| formula | space group | system | functional | result | experiment |
|---|---|---|---|---|---|
| C6Ni3Sc2 | Cmmm, #65 | - | PBE | cell length a 7.049 Å; lattice constant b 7.798 Å; lattice constant c 3.498 Å | - |
| NiRuSiSn | Pmn21, #31 | +0.8% biaxial strain in the (100) plane | PBE | cell length a 3.644 Å; lattice constant b 6.326 Å; lattice constant c 5.569 Å; density 7.931 g/cm3; average distance from each atom to its closest neighbor 2.415 Å; minimum first-shell distance around Ru 2.358 Å | - |
| β-Bi2Pd | - | +2.4% biaxial strain in the (001) plane | PBE+D3(BJ) | cell length a 3.455 Å; lattice constant c 12.33 Å; density 11.83 g/cm3; average distance from each atom to its closest neighbor 2.984 Å; minimum first-shell distance around Pd 2.984 Å; first-shell Pd bond distance (max.) 2.984 Å | unstrained Bi2Pd (tetragonal beta phase, I4/mmm): a = 3.369, c = 12.98 Å (single crystal, X-ray diffraction); unstrained Bi2Pd (β, I4/mmm): density = 11.87 g/cm³ (X-ray density) |
| Al2PSb | R3m | -1% biaxial strain in the (0001) plane | PBEsol | cell length a 4.065 Å; lattice constant c 20.35 Å; density 3.535 g/cm3; average distance from each atom to its closest neighbor 2.441 Å; minimum first-shell distance around P 2.370 Å; first-shell P bond distance (max.) 2.446 Å | - |
| HfO6RuSr2 | P4/mmm, #123 | - | PBE | cell length a 4.042 Å; lattice constant c 8.134 Å; density 6.883 g/cm3; average distance from each atom to its closest neighbor 2.174 Å; minimum first-shell distance around Sr 2.821 Å; first-shell Sr bond distance (max.) 2.913 Å | - |
| IIn2P | P-6m2, #187 | at 4 GPa | rev-vdW-DF2 | cell length a 3.976 Å; lattice constant c 17.48 Å; density 5.376 g/cm3; average distance from each atom to its closest neighbor 2.770 Å; minimum first-shell distance around I 3.047 Å; first-shell I bond distance (max.) 3.047 Å | - |
| trigonal GST | - | - | rVV10 | cell length a 4.351 Å; lattice constant c 17.34 Å; density 5.998 g/cm3; average distance from each atom to its closest neighbor 3.047 Å | a = 4.2, c = 17.2 Å (stable trigonal, electron diffraction), density = 6.35 g/cm³ (trigonal, single crystal, X-ray density) |
| AsGa2InP2 | I-4m2, #119 | - | PBE | cell length a 4.052 Å; lattice constant c 17.26 Å; density 4.584 g/cm3; average distance from each atom to its closest neighbor 2.452 Å | - |